## Ag4I3Br (I-42m, tetragonal)
GGA-PBEsol results
atomic volume: 32.4 Å^3/atom

## SnSiSe3 (R-3, rhombohedral)
LDA results
formation energy: -0.23 eV atom⁻¹

## SnRuGe (F-43m, cubic)
AM05 results
mean density of states in a window of roughly ±0.2 eV centred on EF: 0.787 states/eV per atom
mean Fermi speed: 4.756 10⁵ m/s
Voigt–Reuss–Hill shear modulus: 14.34 GPa
Hill Young's modulus EH: 41.51 GPa
C11: 158.5 GPa
C12: 119.4 GPa

## InAlAsSb (Pmm2, orthorhombic), uniaxially strained by +2.4% along [010], zero transverse strain
GGA-PBEsol results
lowest q = 0 optical phonon frequency ν_opt (minus sign if imaginary): 35.24 1/cm

## MoFe3Si2 (P4/mmm, tetragonal), -0.8% [001] uniaxial strain
r²SCAN results
remark: without LO-TO splitting
highest optical phonon frequency at Γ: 476 1/cm

## InAl4AsSb4 (R3m, rhombohedral), -1.5% [11-20] uniaxial strain
GGA-PBEsol results
remark: without LO-TO splitting
highest optical phonon frequency at Γ: 350 1/cm

## NaLuRuH6 (F-43m, cubic)
GGA-PBEsol results
atomic volume: 8.9 Å^3/atom

## In3AlP4 (Amm2)
GGA-PBEsol results
remark: without LO-TO splitting
highest optical phonon frequency at Γ: 393 1/cm

## MgZrIrIn (F-43m, cubic), +3% biaxial strain in (001), no Poisson relaxation
HSE results
calculated band gap: 0.95 eV

## SnGeSi8 (Cm)
GGA-PBEsol results
atomic volume: 21.5 Å^3/atom

## B19 TiPd (Pmma, orthorhombic)
LDA results
mean density of states in a window of roughly ±0.2 eV centred on EF: 1.197 states/eV per atom
mean Fermi speed: 2.957 10⁵ m/s

## MgNbVO2F8 (Cm, monoclinic), +3.6% [100] uniaxial strain
HSE06+D3(BJ) results
atomic volume: 15.0 Å^3/atom

## TiWV2Ge2 (P4mm, tetragonal)
OFR2 results
mean density of states in a window of roughly ±0.2 eV centred on EF: 0.595 states/eV per atom

## SrZnGa2O5 (C2, monoclinic)
GGA-PBEsol results
remark: without LO-TO splitting
highest optical phonon frequency at Γ: 753 1/cm

## Hg2Cd2Se3Te (Pm)
GGA-PBEsol results
lowest q = 0 optical phonon frequency ν_opt (minus sign if imaginary): 20.73 1/cm

## Ni4InGe3 (Im-3m, cubic), fixed Ni4AlGe3 cell
optB86b-vdW results
net spin moment: 0.00 Bohr magnetons per atom

## Ta2Nb2AsP3 (Pmm2, orthorhombic)
r2SCAN+D3(BJ)-ATM+SOC results
remark: doubtful: it includes the strain energy of another functional's geometry
formation energy: -1.00 eV atom⁻¹

## SnSi7 (Cm, monoclinic)
GGA-PBEsol results
remark: without LO-TO splitting
highest optical phonon frequency at Γ: 499 1/cm

## HfZr4Se10 (P-3m1, trigonal), +1% [11-20] uniaxial strain
rVV10 results
lowest q = 0 optical phonon frequency ν_opt (minus sign if imaginary): 13.70 1/cm

## lithium orthotantalate (C2/m, monoclinic), biaxially strained by +1% in the (001) plane
r²SCAN results
maximum first-shell bond length around oxygen: 2.419 Å
(001) out-of-plane strain: -0.460 %

## TaNb2Mo3 (Cmmm, orthorhombic)
mBEEF results
calculated band gap: 0.00 eV

## AgCuAl (P-6m2, hexagonal)
HSE results
elastic-constant Debye temperature TD: 348.1 K

## Ba3STe2 (P-3m1, trigonal)
M08-HX results
calculated smallest valence-to-conduction band gap at the same k-point: 4.615 eV

## Mg6NbV2Pb3 (C2/m, monoclinic)
HSE results
formation energy: -0.03 eV atom⁻¹

## TiRhPtAl (I-4m2, tetragonal), fixed TiCoPtAl cell
r²SCAN results
lowest q = 0 optical phonon frequency ν_opt (minus sign if imaginary): 115.8 1/cm

## Si2CGe (Pmm2, orthorhombic), -1.5% [010] uniaxial strain
GFN1-xTB (tight binding) results
atomic volume: 16.8 Å^3/atom

## Li2Al2S3Se (C2, monoclinic)
GGA-PBEsol results
average electron effective mass: 0.42 m0

## chromium(II) sulfide (P6_3/mmc, hexagonal), fixed CrSe cell
r2SCAN+SOC results
calculated band gap: 0.00 eV

## PdPtBr6 (R-3, rhombohedral)
GGA-PBEsol results
atomic volume: 24.3 Å^3/atom

## LiZrRhSi (F-43m, cubic)
LDA results
bulk modulus K: 165 GPa

## Lu6SeS12 (R-3, rhombohedral)
r²SCAN results
remark: doubtful
mean density of states in a window of roughly ±0.4 eV centred on EF: 0.123 states/eV per atom

## Y3GaO6 (R3, rhombohedral)
HSE results
calculated band gap: 5.90 eV
lab value: Y3GaO6 (Cmc21): band gap = 5.49 eV (powder, UV-visible absorption)